Computed values

L21 AlCo2Ti, +1% strain applied along the [001] axis by LDA+SOC -> magnetic moment 0.2 μB/atom [experiment: unstrained AlCo2Ti (Fm-3m): saturation moment per atom = 0.185 μB]
FeCo3Pt in P21/m, -1.5% biaxial strain in the (001) plane by GGA-PBEsol -> magnetic moment 1.6 μB/atom